First-principles data

Compound	Symmetry	System	Functional	Remark	Result	measured
Ti₅Se₆	#166	-	rev-vdW-DF2	-	cell volume per atom 19 A^3/atom	-
Ta₅W₃	#155	-1% uniaxial strain along [0001]	EAM (force field)	-	strain energy per atom 0.938 meV per atom; uniaxial stress σ (positive in tension) -1.711 GPa	-
ordered CuZn₀.₅Cd₀.₅GaS₃	#1	+2.4% biaxial strain in the (001) plane, other dimensions held	PET-OMAD-S (machine-learned potential)	-	strain energy per atom 11.93 meV per atom; mean in-plane stress σ∥ (positive = tensile) 3.882 GPa	-
Au₂NiSn	#123	-	DFT (PBEsol)	without LO-TO splitting	highest-frequency Γ mode without LO–TO splitting 160 cm^-1	-
Na2LiTiCl6	P-3m1	-	PBEsol+SOC	-	largest local magnetic moment (spin contribution) 0.852 μB; maximum absolute m_orb over all atomic sites 0.046 μB	-
infinite-layer GdNiO₂	-	at 12 GPa	r2SCAN+SOC	-	magnetic moment per atom 2.0 μB/atom	-
RbYbS2	P63/mmc	-	DFT (PBEsol)	-	compression modulus 49 GPa	-
ordered Cs₁.₅K₁.₅Sb	#166	-	r2SCAN meta-GGA	-	D_calc 2.720 g/cm^3; mean NN distance 3.657 angstrom; lattice parameter along the a axis 7.370 angstrom; cell length c 29.58 angstrom; Sb-site bond length averaged over the 4 nearest neighbours 3.521 angstrom	-
SrMgCdSi2	P42/mmc	-	PET-OMat-S (machine-learned potential)	-	C44 32.01 GPa; polycrystalline Poisson's ratio ν (Hill average) 0.257; speed of sound (longitudinal, polycrystalline) 4.732 km s⁻¹; polycrystalline shear wave velocity 2.708 km s⁻¹; Debye characteristic temperature from elastic data 316.3 K	-
full-Heusler FeCo₂Ga	-	-	DFT-LDA	-	magnetic moment per atom 1.2 μB/atom	saturation moment per atom = 1.3 μB (low temperature compared to Tc, SQUID magnetometry)
WFe2Pt	I-4m2	-	r2SCAN meta-GGA	-	magnetic moment per atom 1.0 μB/atom	-
Ti₃Au	#123	on the lattice of Zr3Au	r2SCAN meta-GGA	-	mean NN distance 3.063 angstrom; Ti-site bond length averaged over the 12 nearest neighbours 3.138 angstrom	-
Ca2Fe2N3	C2/m	-1.6% uniaxial strain along [010]	r2SCAN meta-GGA	-	DOS near EF (about ±0.2 eV) 0.648 states/eV per atom; strain energy per atom 1.388 meV per atom; uniaxial stress σ (positive in tension) -2.212 GPa	-
NbSe₂	#88	-	HSE06 hybrid DFT	-	theoretical energy band gap 0.4 eV	NbSe2 (trigonal prismatic polymorph): band gap = 0 eV (a metal, no gap)
AlSiGe₂C₃N	#6	-	r2SCAN meta-GGA	-	reciprocal of the direction-averaged inverse hole effective mass 0.547 m₀	-
Ba2SiS4	Ama2	on the lattice of Sr2SiS4	r2SCAN meta-GGA	-	theoretical minimum vertical band gap 3.498 eV	-
Ba₃Al₂Se₆	#139	-	BLYP	-	theoretical energy band gap 0.0 eV	-
Pd3Pt2Ni3	R3m	at 4 GPa	DFT (PBEsol)	-	cell volume per atom 13 A^3/atom	-
CuGa₂Te₄	#40	-	r2SCAN meta-GGA	-	DOS near EF (about ±0.4 eV) 0.367 states/eV per atom; energy relative to the I4̄2m ordering 0.312 meV per atom	-
Y4ZnPdAu2Al8	Cm	+1.5% uniaxial strain along [001]	r2SCAN meta-GGA	-	DOS near EF (about ±0.4 eV) 0.340 states/eV per atom; strain energy per atom 2.035 meV per atom; uniaxial stress σ (positive in tension) 2.266 GPa	-
WPtNi6	P4/mmm	-	HSE06 hybrid DFT	-	cell volume per atom 12 A^3/atom	-
CBr₃F₃Ge	#12	at 2 GPa	rVV10	-	reciprocal of the direction-averaged inverse hole effective mass 1.617 m₀	-
Nb₂MoO₈	#35	-1.2% uniaxial strain along [010]	PET-MAD-S 1.6 (machine-learned potential)	-	strain energy per atom 1.608 meV per atom; uniaxial stress σ (positive in tension) -3.026 GPa	-
Ba₂BiSbO₆	#148	+1% biaxial strain in the (0001) plane	r2SCAN meta-GGA	-	E_onset (α = 10 μm⁻¹) 3.251 eV; reflectance R at λ = 589 nm 16.20 %; index of refraction n for 589 nm light 2.347; k at 589 nm 0.000; index of refraction n for 193 nm light 2.141; k at 193 nm 0.878	-
GeSi₁₃	#8	-0.8% uniaxial strain along [010]	DFT (PBEsol)	-	cell volume per atom 20 A^3/atom	-
Mn6CAs2	P-31m	at 10 GPa	DFT (PBEsol)	-	DOS near EF (about ±0.2 eV) 1.209 states/eV per atom; spin polarization near EF 1.05 %; largest local magnetic moment (spin contribution) 0.115 μB	-
rhombohedral Se	#148	at 3 GPa	vdW-DF3-opt2	-	cell volume per atom 23 A^3/atom	Se (R-3) at ambient pressure: volume = 27.51 Å³/atom (diffraction)
AlMo₅	#65	+0.75% biaxial strain in the (010) plane	DFT (PBEsol)	-	cell volume per atom 15 A^3/atom	-
Fe₂Ga₂O₅	#164	-	r2SCAN+rVV10	-	magnetic moment per atom 0.9 μB/atom	-
Y₃TiO	#221	on the lattice of Y3ZrO	r2SCAN meta-GGA	-	compression modulus 71 GPa	-
RbPbBr₃	#167	-	evGW0@r2SCAN	-	theoretical energy band gap 3.7 eV	-
Ba₂Au₂STeF₂	#99	-	DFT (PBEsol)	-	cell volume per atom 22 A^3/atom	-